Simulation summary

## cubic perovskite TiSrO3, +1.5% [001]/[110] shear strain
HSE06 results
mean electron effective mass: 0.57 electron masses
measured: TiSrO3 (Pm-3m): electron mass = 1.5 mₑ (a cyclotron mass, at a low temperature, by quantum oscillations, on electron-doped single crystals)

## Mo2WSiN2 in P4mm
r2SCAN results
formation energy: -0.2 eV per atom

## GaNi2BiO6 in R3
PBEsol results
density of states within about 0.2 eV of the Fermi level: 0.322 states/eV per atom
spin polarisation near the Fermi level: -35.99 %
largest spin moment on one atom: 1.203 μB

## BiAgTe2 in R-3m, starting from the R-3m structure
HSE06 results
remark: doubtful: it includes the strain energy of another functional's geometry
formation energy: -0.2 eV per atom

## CrCo3S4 in P-43m
PET-OMat-S (machine-learned potential) results
formation energy: -0.5 eV per atom

## MoTaSi2C4 in P3m1
PBEsol results
density of states within about 0.2 eV of the Fermi level: 0.423 states/eV per atom
shear modulus (Hill average): 81.97 GPa
Young's modulus (Hill average): 218.1 GPa
elastic constant C11: 372.7 GPa
elastic constant C12: 131.7 GPa
elastic constant C13: 129.7 GPa

## CaBeO2 in I-42d, +0.5% isotropic strain within the (001) plane
DD-PBE0 results
onset of strong absorption (10 per μm): 8.346 eV
reflectance at 589 nm: 7.388 %
refractive index at 589 nm: 1.746
extinction coefficient at 589 nm: 0.000
refractive index at 193 nm: 1.946
extinction coefficient at 193 nm: 0.000

## VBaNaF6 in P312
PBEsol results
elastic constant C44: 31.78 GPa
largest spin moment on one atom: 1.797 μB
Poisson's ratio (Hill average): 0.340
longitudinal speed of sound in a polycrystal: 4.545 km/s
transverse speed of sound in a polycrystal: 2.239 km/s
elastic Debye temperature: 294.7 K

## C12H12CrO6 in R3, P = 1 GPa
HSE06+D3(BJ) results
calculated band gap: 4.5 eV

## AlNiLa2O6 in R-3, AFM, alternating (10-11) planes
HSE06 results
calculated band gap: 2.2 eV

## Be2GeSiAs4 in Ama2
HSE06 results
volume: 19 Å³ per atom

## ordered Ta0.25Nb0.75Ni2 in P3m1, +1% isotropic strain within the (10-10) plane
WC results
density of states within about 0.4 eV of the Fermi level: 1.338 states/eV per atom

## Au3Ge in Pm-3m
PBEsol results
lowest optical phonon at the zone centre (negative if imaginary): 49.07 cm⁻¹

## Cs2NbO3F in I4mm
PBEsol results
formation energy: -2.6 eV per atom

## Te3Se4 in C2/m, P = 6 GPa
vdW-DF3-opt2 results
density of states within about 0.2 eV of the Fermi level: 0.386 states/eV per atom

## Hg2Cd2MgSe5 in I-4m2, +1.6% isotropic strain within the (001) plane
PBEsol results
volume: 28 Å³ per atom

## Zn3GeO in Pm-3m
r2SCAN results
formation energy: -0.1 eV per atom

## Cd5Mg2Te7 in R3m, +0.75% isotropic strain within the (0001) plane
PBEsol results
hole mass (harmonic mean over directions): 0.217 m_e
energy relative to the unstrained cell: 0.717 meV/atom
mean in-plane stress, positive in tension: 0.517 GPa

## Bi2GaSbTe6 in P1
rVV10 results
remark: doubtful: the gap is so narrow that the bands may be inverted
mean electron effective mass: 0.24 electron masses

## AlGa2As3 in Cmc2_1, ordered Cmc21 structure with 44% unlike-atom pairs
r2SCAN results
formation energy: -0.5 eV per atom

## α-MnSO4, -3.6% isotropic strain within the (001) plane
HSEsol results
net magnetic moment: 0.8 μB per atom

## MnCu4In in F-43m, spins parallel
AM05 results
calculated band gap: 0.0 eV

## rocksalt SnP in Fm-3m
HSE06 results
volume: 21 Å³ per atom

## Li3SbO4 in C2/m
MACE-MPA-0+D3(BJ) (machine-learned potential) results
volume: 9 Å³ per atom
measured: Li3SbO4 (P2/c): volume = 9.49 Å³/atom (293 K, diffraction)